Computed values

1. Ba2ZrTiO6 (P4mm): PBE a-axis lattice constant 4.140 angstrom, c lattice constant 8.228 angstrom, crystal density 6.003 g/cm3, mean NN distance 2.189 angstrom
2. Ti4Ni4GeSi3 (Pm), under 4 GPa: PBEsol a-axis lattice constant 6.072 angstrom, lattice parameter b 3.619 angstrom, c lattice constant 6.944 angstrom, crystal density 6.346 g/cm3, mean NN distance 2.370 angstrom, shortest Ge–neighbor distance in the first coordination shell 2.326 angstrom
3. alpha-Al2S3, (0001)-plane biaxial strain: -1%: PBE a-axis lattice constant 6.559 angstrom, c lattice constant 17.44 angstrom, crystal density 2.303 g/cm3, mean NN distance 2.263 angstrom, shortest S–neighbor distance in the first coordination shell 2.240 angstrom, longest S bond length in the first coordination shell 2.517 angstrom; vs experimental value: unstrained Al2S3 (P61): a = 6.423, c = 17.83 Å (single crystal, X-ray diffraction), density = 2.32 g/cm³ (single crystal)
4. Ba3Hf2SnO9 (Cmmm), at 10 GPa: r2SCAN a-axis lattice constant 5.766 angstrom, lattice parameter b 17.30 angstrom, c lattice constant 4.091 angstrom, crystal density 8.396 g/cm3, mean NN distance 2.206 angstrom, mean distance d_avg of the 6 nearest atoms from the Hf site 2.043 angstrom
5. HfVO4 (P-4m2): r2SCAN a-axis lattice constant 3.449 angstrom, c lattice constant 5.119 angstrom, crystal density 8.003 g/cm3, mean NN distance 1.969 angstrom
6. Ca2PbF6 (P-3m1), (11-20)-plane biaxial strain: +1%: PBE a-axis lattice constant 4.034 angstrom, c lattice constant 9.935 angstrom, crystal density 4.809 g/cm3, mean NN distance 2.396 angstrom, shortest Pb–neighbor distance in the first coordination shell 2.524 angstrom, longest Pb bond length in the first coordination shell 2.656 angstrom
7. HfZrN (Pm), (001)-plane biaxial strain: -0.75%: r2SCAN a-axis lattice constant 5.432 angstrom, lattice parameter b 3.236 angstrom, c lattice constant 10.62 angstrom, crystal density 10.09 g/cm3, mean NN distance 2.233 angstrom, shortest Hf–neighbor distance in the first coordination shell 2.211 angstrom
8. h-BN (P63/mmc), (0001)-plane biaxial strain: +1.5%: r2SCAN+rVV10 a-axis lattice constant 2.539 angstrom, c lattice constant 6.556 angstrom, crystal density 2.252 g/cm3, mean NN distance 1.466 angstrom, shortest N–neighbor distance in the first coordination shell 1.466 angstrom, longest N bond length in the first coordination shell 1.466 angstrom; vs experimental value: unstrained BN (hexagonal (h-BN), P63/mmc): a = 2.5, c = 6.66 Å; unstrained BN (hexagonal, P63/mmc): density = 2.3 g/cm³ (theoretical full density)
9. ScInN2 (Pmm2), (001)-plane biaxial strain: -1.5%: PBEsol a-axis lattice constant 3.189 angstrom, lattice parameter b 4.517 angstrom, c lattice constant 9.718 angstrom, crystal density 6.683 g/cm3, mean NN distance 2.235 angstrom, shortest N–neighbor distance in the first coordination shell 2.190 angstrom
10. ZrCl4 (P2/c), at 2 GPa: r2SCAN+D3(BJ) a-axis lattice constant 6.085 angstrom, lattice parameter b 7.055 angstrom, c lattice constant 6.084 angstrom, crystal density 3.142 g/cm3, mean NN distance 2.383 angstrom, shortest Zr–neighbor distance in the first coordination shell 2.314 angstrom; vs experimental value: ZrCl4 (P2/c): a = 6.361, b = 7.407, c = 6.256 Å (X-ray diffraction, on the paper's own axes); ZrCl4 (P2/c) at ambient pressure: density = 2.8 g/cm³ (specific gravity)
11. ZrTiO4 (P4/mmm): PBEsol a-axis lattice constant 3.488 angstrom, c lattice constant 4.939 angstrom, crystal density 5.614 g/cm3, mean NN distance 2.119 angstrom; vs experimental value: ZrTiO4 (orthorhombic, Pbcn): density = 5.06 g/cm³
12. Ga3As2Sb (P3m1): PBE a-axis lattice constant 4.180 angstrom, c lattice constant 10.24 angstrom, crystal density 5.151 g/cm3, mean NN distance 2.519 angstrom